GaIn4PAs4 (space group No. 160), uniaxial strain ε = -2.4% along [0001] by PBEsol => length of lattice vector a 4.243 Å, c lattice constant 50.46 Å, mass per unit volume 5.444 g/cm3, average nearest-neighbor distance 2.539 Å, min. P–1NN distance 2.341 Å, distance from phosphorus to the furthest atom in its first coordination sphere 2.565 Å
3C-GaP, ε_biax = -1% in the (001) plane by PBEsol+D3(BJ) => strain energy Es 1.858 meV per atom, average in-plane stress (tensile positive) -1.446 GPa
Cr3MoO8 (space group No. 65), 6 GPa by PBEsol => DOS near EF (about ±0.4 eV) 0.366 states/eV per atom, spin polarization ratio near the Fermi energy 73.06 %, maximum local spin moment 2.479 μB
Ba3SrNb2O9 (space group P-3m1), -1.5% biaxial strain in the (0001) plane by PET-MAD-S 1.6 (machine-learned potential) => mean atomic volume 15.5 A^3/atom; vs experimental value: unstrained Ba3SrNb2O9 (P63/mmc): volume 16.33 Å³/atom (diffraction)
CaC2-type LaC2, 8 GPa by PBE => DOS near EF (about ±0.2 eV) 0.320 states/eV per atom, Fermi velocity averaged over the Fermi surface 7.559 10⁵ m/s, direction-averaged Drude plasma frequency 5.936 eV, ωp (basal plane) 5.495 eV, c-axis Drude plasma frequency 6.731 eV, mean ρ0 × λ over crystal directions 11.87 10⁻¹⁶ Ω m²
Cr2VMg2O8 (space group No. 64) by PBE+U => ΔHf -2.38 eV/atom
Ni6CoMn (space group No. 166), 16 GPa by r²SCAN => calculated Eg 0.00 eV
SnCo3V3GeSi2 (space group No. 6) by PET-OMat-S (machine-learned potential) => minimum optical phonon frequency ω_min at the Γ point (imaginary modes negative) 89.22 cm⁻¹